First-principles data

ordered Sn0.5Si0.5O2 (Cmmm) by DFT-r2SCAN => maximum zone-centre vibrational frequency of the computational cell 858.9 1/cm
indium monoselenide (InSe) (R3m), nanosheet, 2 monolayers by PBE+D3 => conduction band minimum below the vacuum level 4.5 eV; vs measured: InSe (layered, R3m): electron affinity = 4.45 eV (few layers)
divanadium hydride (V2H) (I4_1/amd), N on the H site, dopant: N, 12.5% by DFT-r2SCAN => electronic density of states near the Fermi level (within about 0.4 eV) 0.566 states/eV per atom
cadmium manganese chloride (CdMnCl4) (C2/m) by rev-vdW-DF2 => calculated Eg 1.8 eV
potassium niobium bismuth oxide (K2NbBiO6) (Fm-3m), Ta on the Nb site, on 1 of 4 sublattice sites by DFT-PBE => lattice parameter a 8.248 Å, avg. dopant–NN distance (6 neighbors) 1.997 Å, volumetric strain based on volume per atom -0.012 %
BiSbSeTe2 (C2/m), nanosheet, 2 monolayers by HSE06@PBE => calculated Eg 0.7 eV
SrCaTi2O6 (I-42m), (100) surface, 5.4 Å film by DFT-PBEsol => E_surf 0.9 J/m^2
ordered Hf0.5Ti0.5Si2 (Amm2), neutral vacancy on the Si sublattice (site 3 of 4), periodic cell with 30 atoms by DFT-PBEsol => electronic density of states near the Fermi level (within about 0.4 eV) 0.294 states/eV per atom
thallium bismuth chloride (TlBiCl4) (Cmmm), (010) facet, 10.1 Å thick film by DFT-PBEsol => E_surf 0.0 J/m^2
Si5GeN8 (I-4) by DFT-PBE => calculated density 3.838 g/cm3, mean NN distance 1.758 Å, lattice parameter a 6.536 Å, lattice parameter c 6.585 Å, average distance between Ge and its 4 nearest neighbours 1.847 Å, average distance between Si and its 4 nearest neighbours 1.759 Å
zinc blende Si0.5Ge0.5 (F-43m), (110) facet, hydrogen-terminated film, 9.9 Å thick by DFT-PBE => conduction band minimum below the vacuum level 3.4 eV
indium gallium aluminum oxide (InGaAl2O6) (R3), Sn on the Ga site, on 1 of 4 sublattice sites by PET-OMat-S (machine-learned potential) => substitution energy 1.9 eV
2H-silicon carbide (P6_3mc), (10-10) facet, hydrogen-terminated film, 5.3 Å thick by PET-OMAD-S (machine-learned potential) => surface energy γ relative to the bulk crystal and gas-phase H2 -0.023 J/m^2
fcc cobalt by MACE-MPA-0 (machine-learned potential) => average volume per atom 11 Å³/atom; vs measured: volume = 11.13 Å³/atom (291 K, diffraction)
W2MoS4Se2, nanosheet by DFT-PBEsol (remark: doubtful) => VBM depth below vacuum 5.8 eV
rock salt titanium carbide, (001) facet, 12.9 Å thick film by PW91 => electronic density of states near the Fermi level (within about 0.2 eV) 0.131 states/eV per atom